Formula	Space group	Case	Method	Remark	Result	experiment
NaI (sodium iodide)	Fm-3m	(111) plane strained biaxially by -1%	DFT (PBEsol)	-	m$_e$* 0.26 m₀	-
double perovskite MgBa$_2$TeO$_6$	-	-	HSE06@PBE	-	calculated electronic band gap 3.47 eV	-
Li$_5$Fe$_7$O$_{12}$	C2	-	PBE+U	-	ΔE$_f$ -1.88 eV atom⁻¹	-
ZrSe$_2$ (zirconium diselenide)	P4$_2$/nmc	-	HSE06 hybrid DFT	-	calculated smallest direct gap 1.218 eV	ZrSe2 (P-3m1): smallest direct gap 1.61 eV
crednerite CuMnO$_2$	-	-	DFT (PBE)	not the ground state	largest atomic spin magnetic moment 3.724 Bohr magnetons	ordered moment 3.03 μB (for Mn, roughly, at 4 K, by neutron diffraction, on a powder)
PbFe2HfO6	R32	-	r2SCAN meta-GGA	-	ΔE$_f$ -1.98 eV atom⁻¹	-
MnFePtCo	P4mm	uniaxial strain ε = -3% along [001]	CHGNet 0.3.0 (machine-learned potential)	-	atomic volume 13.1 Å^3/atom	-
ZrTe2	-	sheet, +6% biaxial strain in its plane	DFT (PBE)	without LO-TO splitting	ω$_{max}$(Γ) 185 cm^-1	-
LiAlSbNbO$_6$	Pm	-	MACE-MPA-0+D3(BJ) (machine-learned potential)	-	atomic volume 12.5 Å^3/atom	-
SnAl$_2$	P-3m1	-	DFT (PBEsol)	-	lowest ω$_{opt}$(Γ) (< 0 if imaginary) 46.26 cm^-1	-
Mg$_2$ClBr$_3$	-	sheet	r2SCAN meta-GGA	-	calculated smallest direct gap 5.714 eV	-
Sn$_5$S$_3$Se$_7$	P3m1	(0001) plane strained biaxially by +3%	DFT-LDA	-	strain energy E$_s$ 14.73 meV/atom; half-trace of the in-plane stress tensor (compression negative) 3.032 GPa	-
ZrTi6N7	R-3m	+0.75% uniaxial strain along [1-100]	PET-OMAD-S (machine-learned potential)	-	atomic volume 9.7 Å^3/atom	-
TaWTe$_4$	P-6m2	-	r2SCAN meta-GGA	-	average DOS within approximately ±0.2 eV of the Fermi level 0.483 states/eV per atom	-
CsPb2I5	I4/mcm	-	PET-OMat-S (machine-learned potential)	-	atomic volume 44.5 Å^3/atom	-
YGe$_2$SbTe$_5$	P3m1	P3m1 configuration, 10% heteroatomic pairs	r2SCAN meta-GGA	doubtful: it includes the strain energy of another functional's geometry	configurational energy relative to the ordered P3m1 structure containing 20% unlike pairs 60.57 meV/atom	-
AlTaO$_4$ (aluminium tantalate)	I-4m2	(001) plane strained biaxially by -2%	DFT (PBE)	-	atomic volume 11.6 Å^3/atom	unstrained AlTaO4 (C2/m): volume 11.73 Å³/atom (diffraction)
W$_4$S$_3$Se$_5$	Cm	uniaxial strain ε = +1.5% along [010]	PET-OMat-S+D3(BJ) (machine-learned potential)	-	strain energy E$_s$ 2.506 meV/atom; uniaxial normal stress (compression negative) 2.764 GPa	-
Ba$_2$HgIn$_2$O$_6$	R-3m	-	MACE-MPA-0 (machine-learned potential)	-	atomic volume 20.1 Å^3/atom	-
CsCNTe	Pnma	-	MACE-MPA-0 (machine-learned potential)	doubtful: it relaxed to a cell whose proportions differ from the given one's by over 8%	atomic volume 35.1 Å^3/atom	-
Zn2SiO4	I4/mmm	-	rigid-ion Morse (force field)	without LO-TO splitting	ω$_{max}$(Γ) 884 cm^-1	-
LaLuAl$_2$O$_6$	I-42m	-	DFT (PBEsol)	-	average electronic part of the relative permittivity 4.444	-
Ag$_{14}$Fe$_2$O$_9$	P-3	-	r2SCAN meta-GGA	-	calculated E$_g$ sampled on the k-grid (possibly larger than the full-zone gap, set to 0 when less than 0.1 eV) 0.17 eV	-
Pb3ZrTi2O9	Pmm2	-	optB88-vdW	-	calculated electronic band gap 2.16 eV	-
Sc$_4$Al$_3$N$_7$	Immm	(001) plane strained biaxially by +2.4%	DFT (PBE)	-	calculated smallest direct gap 0.958 eV	-
MoSe$_3$ (molybdenum triselenide)	Pm-3m	-	PET-OMAD-S (machine-learned potential)	-	atomic volume 29.0 Å^3/atom	-
SnSiO4	P-6m2	-	RPBE	-	calculated electronic band gap 3.08 eV	-
Bi$_2$Se$_3$ (bismuth(III) selenide)	-	sheet	DFT-LDA	-	calculated smallest direct gap 1.238 eV	-
Ti$_5$S$_8$	C2/m	biaxially strained by +2.4% in the (001) plane, cell otherwise fixed	r2SCAN meta-GGA	-	average DOS within approximately ±0.4 eV of the Fermi level 0.586 states/eV per atom; strain energy E$_s$ 10.09 meV/atom; half-trace of the in-plane stress tensor (compression negative) 3.814 GPa	-
Tl$_2$O (thallous oxide)	-	sheet, in-plane ε$_{xx}$ = ε$_{yy}$ = +3%	DFT (PBE)	-	strain energy E$_s$ 7.581 meV/atom; avg. in-plane σ$_{2D}$ (tension > 0) 1.010 N/m	-
Hf$_3$NbO$_8$	Cmmm	-	MACE-MPA-0 (machine-learned potential)	-	atomic volume 10.8 Å^3/atom	-
zincblende boron phosphide	F-43m	-	GW (G0W0 from LDA)	-	calculated smallest direct gap 4.289 eV	BP (F-43m): smallest direct gap 4.25 eV (film, photo- and electroreflectance)